First-principles data

Compound & Symmetry & Case & Method & Remark & Result & experimental value \\
\hline
gaseous SiEt3 & - & name: triethylsilicon & ωB97X-D3(BJ) & - & E$_{ZPE}$ 5.391 eV & - \\
splitting of a free MoOS molecule into neutral MoO and S fragments & - & - & B2GP-PLYP-D3(BJ)//ωB97X-D3(BJ) & not checked against measurements & energy required to break the bond at T = 0 K 5.00 eV & - \\
InP & - & indium vacancy next to a phosphorus vacancy, charge -1, spin 1/2, about C3v symmetry, nucleus: P with 4 In at 2.53 to 2.61 Å, 2.53 Å from the atom with the most spin, mean of 6 alike & HSE & this charge is never the stable one & atomic spin population (Voronoi partitioning) 0.018 electrons; local s-channel spin population (PAW-sphere projection) 0.001 electrons; integrated p spin density inside the atomic PAW sphere 0.007 electrons; d-projected spin magnetization within the atom's PAW sphere 0.001 electrons & - \\
the reaction H2* → 2 H* on Mo(110) precovered with 1.1 PhEt per nm² & - & 1.75 nm² cell, PhEt: ethylbenzene & optB88-vdW//rev-vdW-DF2 & the same calculation in rev-vdW-DF2 missed its lab check on clean surfaces' barriers; the clean surface's cell may differ in width & coverage-induced shift of the transition-state energy from its clean-surface value, both relative to the gas phase 0.00 eV & - \\
wurtzite ZnO & P63mc & Ca on Zn's site, neutral, 1e20 defects/cm³ & PBEsol (partly with r²SCAN force constants) + T-matrix and Boltzmann transport & the same calculation in r2SCAN missed its lab check & mean phonon-defect scattering rate τ⁻¹ at a frequency of 1.5 THz 3.6 ns⁻¹; mean phonon-defect scattering rate τ⁻¹ at a frequency of 2 THz 16 ns⁻¹; mean phonon-defect scattering rate τ⁻¹ at a frequency of 3 THz 23 ns⁻¹; mean phonon-defect scattering rate τ⁻¹ at a frequency of 4 THz 13 ns⁻¹ & - \\
aqueous protolytic equilibrium [Mn(NH$_{3}$)$_{2}$(H$_{2}$O)$_{4}$]²⁺ ⇄ [Mn(NH$_{3}$)$_{2}$(OH)(H$_{2}$O)$_{3}$]⁺ + H⁺ & - & - & ωB97M-V/SMD//B3LYP-D4 with 12 explicit outer waters & this method missed its lab check; the method's mean absolute error on like measurements is 1.6 log units & acid ionization constant (pK_a) at 25 °C 8.0; standard reaction Gibbs energy at 25 °C 45.7 kJ/mol & - \\
Y in place of Hf at the 180° domain wall on (010) in polar orthorhombic (Pca21) HfO2 & - & with the tetragonal pattern reversed and the polar layers in register, which is locally Pbca, at +1% biaxial strain across the polar axis, charge -1, defect at (0, 0, 0) of the non-polar parent's cell, one defect per 53 Å² of wall & LDA on r²SCAN+rVV10 geometries & not checked against measurements; uncorrected for its images' field, which can attract the wall & defect-to-DW binding energy (positive means attraction) 0.041 eV; abs(E$_{domain}$ 1 − E$_{domain}$ 2) of the defect 0.000 eV & - \\
amorphous phase of In-Ga-Zn-O with 3:1:2 cation stoichiometry & - & O atom (bonded to 1 In, 1 Ga and 2 Zn; 3.16 Å from the defect) at an O vacancy (charge +2; the missing O was bonded to 3 In and 1 Zn; nearest metals Zn at 1.9 Å, In at 1.9 Å, In at 2.6 Å, In at 2.9 Å and In at 3.0 Å) & r²SCAN & not checked against measurements; a learned potential made the glass; without the cell's charged background, about 0.2 eV higher per unit of positive charge; with the core hole its sign may differ & initial-state ΔBE(O 1s) vs. the O mean in the defect-free film 0.30 eV; O 1s BE shift (initial state only, same atom, defective minus pristine) -0.19 eV & - \\
an isolated pair of neutral Cd and Ta atoms & - & lowest electronic state found, head-on collision, by centre-of-mass energy & scalar-relativistic PBE0 & not checked against measurements & turning-point distance for a collision energy of 300 eV 0.967 Å; turning-point distance for a collision energy of 1000 eV 0.730 Å; turning-point distance for a collision energy of 3000 eV 0.538 Å & - \\
third transition state in the aqueous cleavage of the Si-Ge bond of Si(GeH3)(OH)2-GeH3 (a cluster model of SiGe) by water & - & 3 further explicit waters, in pure water, associative path; at this point: H transfer & B3LYP-D4/C-PCM & - & Si-Ge bond distance (bond to the leaving group) 4.571 Å; imag. freq. (abs. value) 728 cm^-1 & - \\
reaction H2O* + O* → 2 OH* on Si-terminated tetragonal WSi2(112) & - & - & harmonic transition-state theory on RPBE//rev-vdW-DF2 & the surface itself rearranges & log10 of the site-normalized backward rate constant in s⁻¹ at unit coverages, 300 °C -0.8 & - \\
gas-phase EI fragmentation C$_{2}$F$_{2}$ + e⁻ → [CF]⁺ + CF + 2e⁻ & - & parent molecule: difluoroacetylene & B2GP-PLYP-D3(BJ)//ωB97X-D3(BJ) & this method's mean absolute error is over its lab check's limit & thermodynamic energy threshold E$_{thr}$ at 0 K 14.16 eV & - \\
amorphous In-Ga-Zn oxide (In:Ga:Zn = 10:1:1) & - & Ga atom (bonded to 4 O; 3.84 Å from the defect) at an O vacancy (charge 0; the missing O was bonded to 3 In; nearest metals In at 1.4 Å, In at 2.1 Å, In at 2.2 Å, In at 3.2 Å and In at 3.6 Å) & r²SCAN & not checked against measurements; a learned potential made the glass; with the core hole its sign may differ & initial-state ΔBE(Ga 1s) vs. the Ga mean in the defect-free film 0.25 eV; Ga 1s BE shift (initial state only, same atom, defective minus pristine) -0.05 eV & - \\
Cu & Fm$\bar{3}$m & (111) cleavage through a layer of substitutional Nb on Cu sites, Nb areal density 4.52 nm⁻², i.e. 1 per 4 in-plane primitive cells, uncharged cell, interlayer spacing 2.06 Å at the cut & PBEsol on rescaled r²SCAN geometries & the same calculation in r2SCAN missed its lab check; may be of another magnetic state & relaxed ΔW$_{sep}$ per Nb atom (bulk-to-surface E$_{seg}$, negative if embrittling) -0.05 eV; change in relaxed work of separation ΔW$_{sep}$/W$_{sep}$,0 relative to the pure crystal -1.2 % & - \\
gas-phase dissociative electron attachment e⁻ + Pd(hfac) → Pd⁻ + hfac & - & hfac: hexafluoroacetylacetonato & r²SCAN-D4//ωB97X-D3(BJ) & not checked against measurements & thermodynamic energy threshold E$_{thr}$ at 0 K 2.63 eV & - \\
[Cu(C$_{2}$H$_{4}$NO$_{2}$)(OH)]- (solvent: water) & - & linear, singlet, ligand bound by 1 amine N; ligand, in any protonation state: glycinate & ωB97M-V/SMD//B3LYP-D4 with no outer waters & - & Cu-N(amine) bond order (Wiberg) 0.25; Cu–OH Wiberg bond index 0.29 & - \\
surface reaction Si$_{2}$H$_{6}$* → SiH$_{3}$SiH$_{2}$* + H* on the silicon-terminated (111) face of C54-phase TiSi$_{2}$ at an initial CH$_{3}$CH(CH$_{3}$)O coverage of 4.4 per nm² & - & 1.36 nm² surface supercell & harmonic transition-state theory on optB88-vdW//rev-vdW-DF2 & the same calculation in rev-vdW-DF2 missed its lab check on clean surfaces' barriers; the surface itself rearranges; the layer rearranges into a higher form than its reference, and a lower one may exist; an adsorbed state may be short-lived; the layer has a lower arrangement that the search missed; counts from the reactant's rearranged layer; the top may be too high, as its layer is in a higher form than the reactant's; the search may have missed a lower arrangement of the layer; the barrier may be far too high, as the top wasn't joined to the reactant; no saddle, as the path falls straight to the products; further bonds break past the saddle & log10 of the site-normalized backward rate constant in s⁻¹ at unit coverages, 300 °C 4.6 & - \\
a-SiCN:H (39 at.% H, Si$_{36}$N$_{22}$C$_{28}$H$_{54}$) & - & reaction Si-CH3 + HCl → Si-Cl + CH4 of one molecule with one Si-CH3 bond, attack at Si in 4-fold C coordination, breaking a typical 1.87 Å bond to C, which has 3 H and 1 Si nearest neighbors and bond angles of 111°, 111° and 112° with that bond & r²SCAN+rVV10 & barely checked against measurements; the glass is a bond-switching model; probably about 0.2 eV too low, to judge by coupled cluster on molecules; a higher saddle may lie on the way & E(TS) − E(free molecule) − E(empty glass) 1.41 eV; E$_{act}$ with respect to the molecule's most favorable state next to the bond 2.02 eV & - \\
[Mg(C$_{2}$H$_{3}$O$_{2}$)(H$_{2}$O)$_{5}$]+ (solvent: water) & - & octahedral, singlet, ligand bound by 1 carboxyl O; ligand, in any protonation state: acetate & ωB97M-V/SMD//B3LYP-D4 with no outer waters & - & Mg–O(carboxyl) Wiberg bond index 0.12; minimum magnesium–water Wiberg bond index 0.09; maximum magnesium–water bond order (Wiberg) 0.10 & - \\
adsorbed CH on the Ni/Si-terminated (111) surface of NiSi & - & 1.16 nm² surface supercell & rev-vdW-DF2 & the surface itself rearranges; lies above a mixture of thinner and denser layers in rev-vdW-DF2 & work function at an adsorbate density of 8.6 nm⁻² 3.91 eV; Bader net charge per adsorbed species (mean) at 8.6/nm² -1.70 e & - \\
V_O near the interface of SiO$_{2}$ on Si$_{0.5}$Ge$_{0.5}$(001), Si$_{0.5}$Ge$_{0.5}$ lattice-matched in plane to Si & - & site in the amorphous SiO$_{2}$ film, 2.7 Å off interface 1, CN = 2 (Si) & r²SCAN & one site in one model; not converged with the cell's size; the same calculation in HSE06 missed its lab check & defect effective U parameter centered on charge state +1 -2.08 eV & - \\
reaction ZrCl4* + Si* → ZrCl3* + SiCl* on Si-terminated ZrSi2(021) (axes c < a < b) & - & - & optB88-vdW//rev-vdW-DF2 & the same calculation in rev-vdW-DF2 missed its lab check & E$_{a}$ relative to separately adsorbed reactants 0.70 eV & - \\
InGaZnO4 & P2/m & Si on Ga's site next to a vacancy of Ga, Ga and Zn ordered in rows, charge -2, C1 symmetry, local vibrational mode: the 3rd highest of 4, mostly of atoms other than the defect's Si & r²SCAN & its lab check passed, but had no case like this & mode frequency (harmonic) 815 cm^-1; harmonic frequency with the defect's ²⁸Si replaced by ³⁰Si 813 cm^-1 & - \\
GaP & F$\bar{4}$3m & shear displacement of 1/2[1$\bar{1}$0] across the (111) slip plane, shuffle plane, 2% in-plane biaxial compression & LDA on r²SCAN geometries & not checked against measurements & unstable stacking energy, atoms relaxed only perpendicular to the fault plane 1382 mJ/m² & - \\
the aqueous conversion of [GeCl(OH)3] (tetrahedral, singlet) to [GeCl(OH)3(H2O)] (trigonal bipyramidal, singlet) & - & balanced by liquid water & PBE0-D3(BJ)/SMD//B3LYP-D4 with no outer waters & not checked against measurements & standard ΔG at 25 °C 17.4 kJ/mol & - \\
PbS & Fm$\bar{3}$m & shear displacement of 1/6[$\bar{1}$$\bar{1}$2] across the (111) slip plane & LDA on r²SCAN geometries & not checked against measurements; the crystal is soft or unstable, so it depends on the cell's height & unstable stacking energy, atoms relaxed only perpendicular to the fault plane 396 mJ/m²; generalised stacking fault energy at complete slip, with relaxation restricted to the normal direction 349 mJ/m² & - \\
LiIr & P$\bar{6}$m2 & - & r²SCAN & - & a-axis length 2.649 Å; unit-cell parameter c 4.365 Å & a = 2.65, c = 4.399 Å (hexagonal, isostructural to LiRh (P-6m2), powder XRD) \\
zinc-blende Si$_{0.5}$Ge$_{0.5}$ & - & tantalum at the silicon position, ordered alloy, lowest-energy configuration for each charge state & HSE & not checked against measurements & formation enthalpy change ΔH$_{f}$ of the defect (q = -1, E$_{F}$ = E$_{VBM}$) at -1.5% hydrostatic volumetric strain 92 meV; formation enthalpy change ΔH$_{f}$ of the defect (q = -1, E$_{F}$ = E$_{VBM}$) at +1.5% hydrostatic volumetric strain -90 meV; change in defect formation energy at -2% biaxial strain in the (001) plane, most favorable orientation, charge state -1, Fermi level at the VBM 34 meV; change in defect formation energy at +2% biaxial strain in the (001) plane, most favorable orientation, charge state -1, Fermi level at the VBM -346 meV; ΔE$_{form}$ (-1% strain, uniaxial stress ∥ [110], q = -1, E$_{F}$ at VBM, most stable orientation) -37 meV; ΔE$_{form}$ (+1% strain, uniaxial stress ∥ [110], q = -1, E$_{F}$ at VBM, most stable orientation) -82 meV & - \\
a-SiO$_{2}$, surface OH number density = 4.1 per nm² & - & etch step (*O)2SiF2 + HF(g) + HF(g) → (*O)SiF3 + *OH + HF(g) (HF breaking the Si-O back bond, with a second HF as the proton's relay; once the site has reacted with 1 HF), initial bond lengths at one Si site: Si–F 1.57 and 1.58 Å, Si–O 1.59 and 1.61 Å, cell area 1.45 nm² & rev-vdW-DF2//r²SCAN+rVV10 & r2SCAN+rVV10 missed its lab check on barriers; one patch of a glass that a learned potential made; one site of one small amorphous model; the surface is metastable, as it has a lower form & energy barrier from the adsorbed state 1.24 eV; energy of the TS referenced to the separated reactants 0.03 eV; E$_{TS}$ − E$_{products}$(ads) 1.17 eV & - \\
parallel-stacked bilayer MoS$_{2}$ in AbA BcB registry & - & ε$_{xx}$ = ε$_{yy}$ = -4%, atomic planes listed from the bottom, A/B/C for anions and a/b/c for cations & HSE06 on r²SCAN+rVV10 geometries & not checked against measurements & theoretical energy band gap 2.1 eV & - \\
step Si$_{2}$H$_{6}$* + F* → SiH$_{3}$SiH$_{2}$* + HF* on Mo$_{5}$Si$_{3}$(110) with Si termination & - & - & harmonic transition-state theory on rev-vdW-DF2 & this method missed its lab check on barriers; an earlier saddle may be higher; a reactant or product has no intact minimum & log10 of the site-normalized backward rate constant in s⁻¹ at unit coverages, 300 °C 6.6 & - \\
rutile GeO$_{2}$ & - & nitrogen at the oxygen position, charge 0, spin 1/2, about C2v symmetry, nucleus: Ge with 5 O at 1.86 to 1.92 Å and 1 N at 1.91 Å, 1.91 Å from the atom with the most spin, mean of 2 alike & HSE & the isotropic part lacks core polarization & smallest-magnitude principal value of the ⁷³Ge hyperfine tensor 18.7 MHz; ⁷³Ge A-tensor principal component (second largest in magnitude) 18.8 MHz; principal component of A(⁷³Ge) with the largest absolute value 20.2 MHz & - \\